Calculated properties

diamond (carbon), (110) surface, 20.1 Å film with H-terminated surfaces by DFT (PBE) -> ionization potential (IP) 2.96 eV
GaAlAsSb(11-20) slab (No. 160), 6.3-Å-thick slab by r2SCAN meta-GGA -> ionization potential (IP) 5.07 eV
zinc(II) oxide(10-10) slab, 8.5-Å-thick slab by PBEsol+D3 -> ionization potential (IP) 5.90 eV [expt.: ionisation energy 8 eV ((10-10) face)]
Zn₂PI (No. 160), isolated sheet, number of layers: 3 by r²SCAN+D3(BJ) (remark: doubtful) -> ionization potential (IP) 4.01 eV
alpha-lithium gallium oxide(11-20) slab, 4.4-Å-thick slab by DFT (PBEsol) -> ionization potential (IP) 5.51 eV
TiO2(B) (C2/m), (100) surface, 11.6 Å film by DFT-LDA (remark: doubtful: the cell's symmetry or starting geometry may have kept it from a lower structure) -> ionization potential (IP) 6.42 eV [expt.: TiO2 (anatase, I41/amd): ionisation energy 7.3 eV (valence band maximum relative to vacuum)]
AlGa₂N₃(100) slab (No. 44), 6.3-Å-thick slab by HSE06@PBE -> ionization potential (IP) 6.59 eV
antifluorite Mg2Sn (Fm-3m), (111) surface, 15.6 Å film by RPBE -> ionization potential (IP) 3.21 eV
BiSbTe₃, isolated sheet by RPBE -> ionization potential (IP) 5.13 eV
zirconium titanate(001) slab (No. 13), 5.1-Å-thick slab by WC -> ionization potential (IP) 5.64 eV
orthorhombic cadmium orthostannate(010) slab, 14.9-Å-thick slab by DFT-LDA -> ionization potential (IP) 6.14 eV
B1 magnesium sulphide(001) slab, 15.5-Å-thick slab by HSE06@PBE -> ionization potential (IP) 6.13 eV